Experiment gives Sr2ZnSn2OS6 (P-421m) a band gap of 3.52 eV (tetragonal).
Q: What does vdW-DF2 give for Sr2ZnSn2OS6 (P-421m)?
A: The calculated Eg^dir is 1.58 eV.

Task: estimate the r2SCAN+D4 result for tetragonal BaFeSi4O10 (No. 130).
Answer: modulus of elasticity in shear (isotropic) 28.5 GPa, isotropic Young's modulus 77.6 GPa, aggregate Poisson's ratio 0.359, elastic constant C11 164 GPa, elastic constant C12 103 GPa and elastic constant C13 63.1 GPa

As measured, NaNbO3 (Pbcm) has a smallest direct gap of 4.45 eV (295 K, spectroscopic ellipsometry).
Task: estimate the QSGW result for P-phase NaNbO3 (Pbcm) (on the r2SCAN structure).
Answer: calculated Eg^dir 5.31 eV

Experiment gives Cu3VS4 (P-43m) a volume of 19.59 Å³/atom (diffraction).
Task: estimate the B3LYP result for sulvanite (Cu3VS4).
Answer: V/N 21.6 A^3/atom

Task: estimate the optB86b-vdW result for delta-cesium tin iodide.
Answer: E_form -1.00 eV atom⁻¹

In experiments on CsI (Pm-3m), the longitudinal speed of sound is 2.225 km/s (CsCl type, 286 K, Hill average from single-crystal constants, ultrasonic pulse), the transverse speed of sound is 1.276 km/s (CsCl type, 286 K, Hill average of single-crystal elastic constants, ultrasonic pulse) and the Debye temperature is 127 K (CsCl type, 298 K).
Task: estimate the LDA result for CsCl-type cesium iodide.
Answer: compressional wave velocity vp 2.45 km/s, transverse sound velocity 1.41 km/s and Debye characteristic temperature 134 K

In experiments on Ni2TiGa (Fm-3m), the volume is 12.71 Å³/atom (diffraction).
Q: What does HSE06+D3 give for Heusler Ni2TiGa (Fm-3m)?
A: The V/N is 11.8 A^3/atom.

Q: What does r2SCAN+D4 give for half-Heusler GdPdBi?
A: The elastic constant C33 is 142 GPa, the elastic constant C44 is 41.7 GPa and the elastic constant C66 is 41.7 GPa.

Experiment gives ZnGeP2 (I-42d) a = 5.465, c = 10.771 Å (chalcopyrite, 298 K).
Task: estimate the r2SCAN-L result for chalcopyrite zinc germanium phosphide (No. 122).
Answer: lattice parameter along the a axis 5.457 Å and cell parameter along the c axis 10.743 Å

Experiment gives PbCuAsS3 (Pmn21) a = 7.634 Å (X-ray back-reflection, on the paper's own axes).
Q: What does RPBE give for seligmannite PbCuAsS3?
A: The lattice parameter along the a axis is 7.764 Å, the b is 8.475 Å and the cell parameter along the c axis is 9.390 Å.

Task: estimate the PBE0 result for orthorhombic BaAg2SnS4 (barium silver tin sulfide) (No. 23) (geometry optimized with r2SCAN).
Answer: calculated Eg^dir 2.63 eV

In the lab, KBr (Fm-3m) shows a band gap of 7.4 eV (rock salt, mostly low-temperature values).
Task: estimate the vdW-DF2 result for rock-salt KBr (Fm-3m).
Answer: calculated VBM–CBM gap 3.98 eV

Experiment gives K2AgVS4 (Fddd) a volume of 26.18 Å³/atom (diffraction).
Task: estimate the r2SCAN+rVV10 result for K2AgVS4 (Fddd).
Answer: V/N 25.3 A^3/atom

In experiments on Cs2AgF4 (I4/mmm), the volume is 21.27 Å³/atom (diffraction).
Q: What does rVV10 give for orthorhombic Cs2AgF4 (cesium silver fluoride) (No. 64)?
A: The V/N is 21.2 A^3/atom.

As measured, CeO2 (Fm-3m) has a formation enthalpy of -1088.7 kJ/mol, or -3.7612 eV/atom (cerianite, 298.15 K).
Q: What does r2SCAN0 give for fluorite cerium dioxide?
A: The E_form is -3.65 eV atom⁻¹.

Experimentally, ScAl3 (Pm-3m) has a shear modulus of 68 GPa, a Young's modulus of 166 GPa (L1_2, 298 K) and a Poisson's ratio of 0.201.
Q: What does MS2 give for L12 scandium trialuminide?
A: The modulus of elasticity in shear (isotropic) is 72.0 GPa, the isotropic Young's modulus is 171 GPa, the aggregate Poisson's ratio is 0.191, the elastic constant C11 is 193 GPa, the elastic constant C12 is 42.1 GPa and the elastic constant C13 is 42.1 GPa.